Computed values

B4HfTi in #191, uniaxial ε_[0001] = +3.6%, ε⊥ = 0 by DFT (r2SCAN) -> lowest q = 0 optical phonon frequency ν_opt (minus sign if imaginary) 205.7 1/cm
CdCl6Cs2Hg in #225 by DFT (r2SCAN) -> electron effective mass m* 0.22 m₀
Pb7Pt2Sn in #8, biaxially strained by +0.5% in the (001) plane by PET-OMAD-S (machine-learned potential) -> energy difference ΔE with respect to the unstrained lattice 0.319 meV/atom, average of the two in-plane principal stresses (tension taken as positive) 0.374 GPa
WMoSe3Te in P3m1, -2.25% uniaxial strain along [1-100] by DFT (LDA) -> lowest q = 0 optical phonon frequency ν_opt (minus sign if imaginary) 30.68 1/cm
NaMnVF6 in P42nm, +0.5% biaxial strain in the (001) plane by DFT (LDA) -> average DOS within approximately ±0.4 eV of the Fermi level 0.459 states/eV per atom, near-EF spin polarization 100 %, maximum site-projected spin moment 4.106 μB
Al3P2Sb in #156 by DFT (PBE) -> average volume per atom 23.9 Å^3/atom
Al3Ga5N8 in #8, +2.4% equibiaxial strain in (001), other strain components zero by DFT (PBE) -> calculated bandgap energy 2.16 eV
molybdenum iron boride in #127 by DFT (PBE) -> average DOS within approximately ±0.2 eV of the Fermi level 0.531 states/eV per atom, near-EF spin polarization -28.90 %, maximum site-projected spin moment 1.670 μB
O8Si3Ti in #122, chemically ordered, I-4 by DFT (r2SCAN) -> average volume per atom 18.4 Å^3/atom
MoNb in #123 by r²SCAN+rVV10 -> average volume per atom 17.0 Å^3/atom
HfHgNSb in #156 by PET-MAD-S 1.6 (machine-learned potential) -> lowest q = 0 optical phonon frequency ν_opt (minus sign if imaginary) 32.89 1/cm
MoAl2 in P4/mmm, +1.5% biaxial strain in the (001) plane by DFT (r2SCAN) -> lowest q = 0 optical phonon frequency ν_opt (minus sign if imaginary) 162.2 1/cm
Cs2Sb2Fe2O7 in P-3m1 by PBE+U -> E_form -1.84 eV atom⁻¹
HfMoO8Ti2 in #65 by DFT (PBEsol) -> average DOS within approximately ±0.4 eV of the Fermi level 0.329 states/eV per atom, near-EF spin polarization 54.33 %, maximum site-projected spin moment 0.814 μB
Ge3Si in #156, biaxially strained by +1.5% in the (0001) plane by DFT (r2SCAN) -> strain perpendicular to the (0001) plane -0.409 %
lanthanum indium oxide in #167, -1% strain applied along the [0001] axis by DFT (PBE) -> energy difference ΔE with respect to the unstrained lattice 0.606 meV/atom, uniaxial stress (+ tensile, − compressive) -1.428 GPa
cubic zinc telluride by DFT (LDA) -> ν (Hill average) 0.294, polycrystalline P-wave velocity 3.928 km s⁻¹, transverse sound velocity vt of the polycrystalline aggregate 2.120 km s⁻¹, θD^el 233.9 K; vs experimental value: Poisson's ratio = 0.31, longitudinal speed of sound = 3.8 km/s (298 K), Debye temperature = 225.3 K (from elastic constants, ultrasonic elastic constants at low temperature)
BaSnTe2 in #166 by revPBE -> calculated Eg^dir 1.356 eV
GaInS2 in #187, at 0.5 gigapascals by PBE+D3(BJ) -> unit cell dimension a 3.718 Å, cell length c 15.71 Å, theoretical density 4.392 g/cm^3, mean nearest-neighbor separation 2.437 Å, shortest S nearest-neighbour distance 2.377 Å, d_max from S to its first coordination shell 2.497 Å
Mg2Zn3S4Se in R3m, +4.5% uniaxial strain along [11-20], other dimensions held by DFT (PBEsol) -> electron effective mass m* 0.17 m₀
FIPb, 2D form, in-plane εxx = εyy = -1.5% by vdW-DF-cx -> conduction band minimum below the vacuum level 4.13 eV
HgSe2Te2Zn3 in #25, +0.5% strain applied along the [100] axis by PET-MAD-S 1.6+D3(BJ) (machine-learned potential) -> average volume per atom 26.7 Å^3/atom
inverse spinel dicadmium stannate in #74 by HSE06@PBE -> calculated Eg^dir 1.808 eV
Br3Cs2I3Ti in #160 by DFT (r2SCAN) -> average volume per atom 40.1 Å^3/atom
GePd2Si in #11 by AM05 -> average DOS within approximately ±0.2 eV of the Fermi level 0.257 states/eV per atom
AlHfLuNb in #25 by DFT (PBE) -> average DOS within approximately ±0.2 eV of the Fermi level 1.281 states/eV per atom, mean magnitude of the group velocity on the Fermi surface 2.560 10⁵ m/s
Sb2Se3, sheet by DFT (PBE) -> calculated Eg^dir 0.880 eV
Br3Cs2I3Sn2 in #47 by PET-OMat-S (machine-learned potential) -> E_form -1.21 eV atom⁻¹
MoReS4, 2D form by MS2 -> average DOS within approximately ±0.2 eV of the Fermi level 0.540 states/eV per atom
PtCu2Al in R3m by PET-OMat-S (machine-learned potential) (remark: without LO-TO splitting) -> highest optical phonon frequency at Γ 280 1/cm
4H-germanium, sheared by +1.8% between the [1-100] and [11-20] axes by Tersoff (force field) -> energy difference ΔE with respect to the unstrained lattice 1.343 meV/atom, shear stress τ 1.050 GPa
KNiPS4 in P42/mnm, +3% biaxial strain in the (001) plane, other dimensions held by TPSS (remark: doubtful) -> orientationally averaged effective hole mass (harmonic average) 4.732 m₀